First-principles data

With DFT-r2SCAN, we obtain for Hf₅TaSi₄ in P4/m a 11 component of the elastic stiffness tensor in Voigt notation of 336 GPa, a 12 component of the elastic stiffness tensor in Voigt notation of 71.1 GPa, a 13 component of the elastic stiffness tensor in Voigt notation of 105 GPa, a 33 component of the elastic stiffness tensor in Voigt notation of 233 GPa, a 44 component of the elastic stiffness tensor in Voigt notation of 133 GPa and a 66 component of the elastic stiffness tensor in Voigt notation of 104 GPa. With r2SCAN+rVV10, we obtain for KHC₄O₄F₂ in Pbcm a 11 component of the elastic stiffness tensor in Voigt notation of 30.3 GPa, a 12 component of the elastic stiffness tensor in Voigt notation of 22.7 GPa, a 13 component of the elastic stiffness tensor in Voigt notation of 17.7 GPa, a 22 component of the elastic stiffness tensor in Voigt notation of 32.6 GPa, a 23 component of the elastic stiffness tensor in Voigt notation of 14.9 GPa and a 33 component of the elastic stiffness tensor in Voigt notation of 46.9 GPa. With DFT-r2SCAN, we obtain for YCoRhSi₂ in I-4m2 a 11 component of the elastic stiffness tensor in Voigt notation of 271 GPa, a 12 component of the elastic stiffness tensor in Voigt notation of 122 GPa, a 13 component of the elastic stiffness tensor in Voigt notation of 99.3 GPa, a 33 component of the elastic stiffness tensor in Voigt notation of 260 GPa, a 44 component of the elastic stiffness tensor in Voigt notation of 109 GPa and a 66 component of the elastic stiffness tensor in Voigt notation of 128 GPa. With r2SCAN+rVV10, we obtain for C₁₈H₂₀N₂NiO₄ in P-1 a 11 component of the elastic stiffness tensor in Voigt notation of 26.2 GPa, a 12 component of the elastic stiffness tensor in Voigt notation of 14.1 GPa, a 13 component of the elastic stiffness tensor in Voigt notation of 5.1 GPa, a 22 component of the elastic stiffness tensor in Voigt notation of 18.0 GPa, a 23 component of the elastic stiffness tensor in Voigt notation of 7.3 GPa and a 33 component of the elastic stiffness tensor in Voigt notation of 26.6 GPa. In the lab, Bi (R-3m) shows a C11 of 62.8 GPa (single crystal, 298 K), a C12 of 24.7 GPa (trigonal, single crystal, 293 K, ultrasonic), a C13 of 24.7 GPa (single crystal, 295 K), a C33 of 38.1 GPa (single crystal, 300 K) and a C44 of 11.3 GPa (single crystal, 300 K). Calculations on Bi-I with r2SCAN+rVV10 yield a 11 component of the elastic stiffness tensor in Voigt notation of 80.5 GPa, a 12 component of the elastic stiffness tensor in Voigt notation of 25.3 GPa, a 13 component of the elastic stiffness tensor in Voigt notation of 24.0 GPa, a 33 component of the elastic stiffness tensor in Voigt notation of 34.4 GPa, a 44 component of the elastic stiffness tensor in Voigt notation of 16.4 GPa and a 14 component of the elastic stiffness tensor in Voigt notation of -10.8 GPa. Calculations on C₁₄H₁₂CuN₆NiO₂ in C2/c with r2SCAN+rVV10 yield a 44 component of the elastic stiffness tensor in Voigt notation of 21.6 GPa, a 55 component of the elastic stiffness tensor in Voigt notation of 22.7 GPa, a 66 component of the elastic stiffness tensor in Voigt notation of 26.4 GPa, a 15 component of the elastic stiffness tensor in Voigt notation of 20.3 GPa, a 25 component of the elastic stiffness tensor in Voigt notation of 25.0 GPa and a 35 component of the elastic stiffness tensor in Voigt notation of 19.6 GPa. Calculations on Nb2Ni3S8 in Pbam with DFT-r2SCAN yield a 44 component of the elastic stiffness tensor in Voigt notation of 22.2 GPa, a 55 component of the elastic stiffness tensor in Voigt notation of 25.8 GPa and a 66 component of the elastic stiffness tensor in Voigt notation of 38.6 GPa. Calculations on SrPdSn2 in Cmcm with DFT-r2SCAN yield a 11 component of the elastic stiffness tensor in Voigt notation of 110 GPa, a 12 component of the elastic stiffness tensor in Voigt notation of 38.1 GPa, a 13 component of the elastic stiffness tensor in Voigt notation of 62.6 GPa, a 22 component of the elastic stiffness tensor in Voigt notation of 64.0 GPa, a 23 component of the elastic stiffness tensor in Voigt notation of 29.1 GPa and a 33 component of the elastic stiffness tensor in Voigt notation of 91.8 GPa. With r2SCAN+rVV10, we obtain for Cs₃GeTe₃ in C2/c a 11 component of the elastic stiffness tensor in Voigt notation of 28.3 GPa, a 12 component of the elastic stiffness tensor in Voigt notation of 8.9 GPa, a 13 component of the elastic stiffness tensor in Voigt notation of 8.8 GPa, a 22 component of the elastic stiffness tensor in Voigt notation of 26.6 GPa, a 23 component of the elastic stiffness tensor in Voigt notation of 4.9 GPa and a 33 component of the elastic stiffness tensor in Voigt notation of 21.3 GPa. Calculations on SrRh2O4 in Pnma with DFT-r2SCAN yield a 11 component of the elastic stiffness tensor in Voigt notation of 284 GPa, a 12 component of the elastic stiffness tensor in Voigt notation of 106 GPa, a 13 component of the elastic stiffness tensor in Voigt notation of 137 GPa, a 22 component of the elastic stiffness tensor in Voigt notation of 388 GPa, a 23 component of the elastic stiffness tensor in Voigt notation of 141 GPa and a 33 component of the elastic stiffness tensor in Voigt notation of 296 GPa. With DFT-r2SCAN, we obtain for Ca₅AgZn₂ in I4/mcm a 11 component of the elastic stiffness tensor in Voigt notation of 46.7 GPa, a 12 component of the elastic stiffness tensor in Voigt notation of 20.4 GPa, a 13 component of the elastic stiffness tensor in Voigt notation of 26.0 GPa, a 33 component of the elastic stiffness tensor in Voigt notation of 35.3 GPa, a 44 component of the elastic stiffness tensor in Voigt notation of 15.7 GPa and a 66 component of the elastic stiffness tensor in Voigt notation of 15.1 GPa. Calculations on La₂Ni₂Ag₃ in C2/m with DFT-r2SCAN yield a 11 component of the elastic stiffness tensor in Voigt notation of 100 GPa, a 12 component of the elastic stiffness tensor in Voigt notation of 65.1 GPa, a 13 component of the elastic stiffness tensor in Voigt notation of 54.8 GPa, a 22 component of the elastic stiffness tensor in Voigt notation of 103 GPa, a 23 component of the elastic stiffness tensor in Voigt notation of 69.8 GPa and a 33 component of the elastic stiffness tensor in Voigt notation of 109 GPa. With DFT-r2SCAN, we obtain for Ca₃Mg₂Zn₂ in C2/m a 11 component of the elastic stiffness tensor in Voigt notation of 53.9 GPa, a 12 component of the elastic stiffness tensor in Voigt notation of 28.4 GPa, a 13 component of the elastic stiffness tensor in Voigt notation of 17.6 GPa, a 22 component of the elastic stiffness tensor in Voigt notation of 42.5 GPa, a 23 component of the elastic stiffness tensor in Voigt notation of 29.5 GPa and a 33 component of the elastic stiffness tensor in Voigt notation of 43.4 GPa. Calculations on ZrAl3-type MgPd₃ with DFT-r2SCAN yield a 11 component of the elastic stiffness tensor in Voigt notation of 170 GPa, a 12 component of the elastic stiffness tensor in Voigt notation of 135 GPa, a 13 component of the elastic stiffness tensor in Voigt notation of 128 GPa, a 33 component of the elastic stiffness tensor in Voigt notation of 171 GPa, a 44 component of the elastic stiffness tensor in Voigt notation of 74.0 GPa and a 66 component of the elastic stiffness tensor in Voigt notation of 69.1 GPa. With r2SCAN+rVV10, we obtain for KGdSiS₄ in P2₁ a 44 component of the elastic stiffness tensor in Voigt notation of 11.3 GPa, a 55 component of the elastic stiffness tensor in Voigt notation of 15.5 GPa, a 66 component of the elastic stiffness tensor in Voigt notation of 18.5 GPa, a 15 component of the elastic stiffness tensor in Voigt notation of -11.0 GPa, a 25 component of the elastic stiffness tensor in Voigt notation of 0.3 GPa and a 35 component of the elastic stiffness tensor in Voigt notation of 0.5 GPa. With DFT-r2SCAN, we obtain for Hf₃Zr₃RhBi₂ in P-62m a 11 component of the elastic stiffness tensor in Voigt notation of 200 GPa, a 12 component of the elastic stiffness tensor in Voigt notation of 91.1 GPa, a 13 component of the elastic stiffness tensor in Voigt notation of 77.7 GPa, a 33 component of the elastic stiffness tensor in Voigt notation of 182 GPa and a 44 component of the elastic stiffness tensor in Voigt notation of 80.0 GPa. With DFT-r2SCAN, we obtain for Y6Mg23Ge in Fm-3m a 11 component of the elastic stiffness tensor in Voigt notation of 60.9 GPa, a 12 component of the elastic stiffness tensor in Voigt notation of 35.9 GPa and a 44 component of the elastic stiffness tensor in Voigt notation of 37.8 GPa. Calculations on CaMoO₃ in P-1 with r2SCAN+U yield a 11 component of the elastic stiffness tensor in Voigt notation of 264 GPa, a 12 component of the elastic stiffness tensor in Voigt notation of 158 GPa, a 13 component of the elastic stiffness tensor in Voigt notation of 99.1 GPa, a 22 component of the elastic stiffness tensor in Voigt notation of 301 GPa, a 23 component of the elastic stiffness tensor in Voigt notation of 99.7 GPa and a 33 component of the elastic stiffness tensor in Voigt notation of 311 GPa. With DFT-r2SCAN, we obtain for SrRhSn4 in Cmcm a 11 component of the elastic stiffness tensor in Voigt notation of 108 GPa, a 12 component of the elastic stiffness tensor in Voigt notation of 41.6 GPa, a 13 component of the elastic stiffness tensor in Voigt notation of 67.9 GPa, a 22 component of the elastic stiffness tensor in Voigt notation of 87.3 GPa, a 23 component of the elastic stiffness tensor in Voigt notation of 47.9 GPa and a 33 component of the elastic stiffness tensor in Voigt notation of 86.3 GPa. With DFT-r2SCAN, we obtain for LaCuW2O8 in P-1 a 44 component of the elastic stiffness tensor in Voigt notation of 44.5 GPa, a 55 component of the elastic stiffness tensor in Voigt notation of 43.0 GPa, a 66 component of the elastic stiffness tensor in Voigt notation of 35.9 GPa, a 14 component of the elastic stiffness tensor in Voigt notation of 8.6 GPa, a 15 component of the elastic stiffness tensor in Voigt notation of 20.0 GPa and a 16 component of the elastic stiffness tensor in Voigt notation of -1.3 GPa. Calculations on La₂RhSi₂ in C2/m with DFT-r2SCAN yield a 44 component of the elastic stiffness tensor in Voigt notation of 51.9 GPa, a 55 component of the elastic stiffness tensor in Voigt notation of 38.5 GPa, a 66 component of the elastic stiffness tensor in Voigt notation of 47.6 GPa, a 15 component of the elastic stiffness tensor in Voigt notation of 8.5 GPa, a 25 component of the elastic stiffness tensor in Voigt notation of -3.5 GPa and a 35 component of the elastic stiffness tensor in Voigt notation of -2.6 GPa. With r2SCAN+U, we obtain for CaFe₃O₅ in Cmcm a 44 component of the elastic stiffness tensor in Voigt notation of 71.8 GPa, a 55 component of the elastic stiffness tensor in Voigt notation of 79.9 GPa and a 66 component of the elastic stiffness tensor in Voigt notation of 83.2 GPa. Calculations on C₆H₁₀CuN₈O₆ in P-1 with r2SCAN+rVV10 yield a 11 component of the elastic stiffness tensor in Voigt notation of 39.9 GPa, a 12 component of the elastic stiffness tensor in Voigt notation of 22.3 GPa, a 13 component of the elastic stiffness tensor in Voigt notation of 32.4 GPa, a 22 component of the elastic stiffness tensor in Voigt notation of 26.9 GPa, a 23 component of the elastic stiffness tensor in Voigt notation of 33.2 GPa and a 33 component of the elastic stiffness tensor in Voigt notation of 108 GPa. With DFT-r2SCAN, we obtain for Ca2Rh2Sb in C2/c a 46 component of the elastic stiffness tensor in Voigt notation of 6.4 GPa.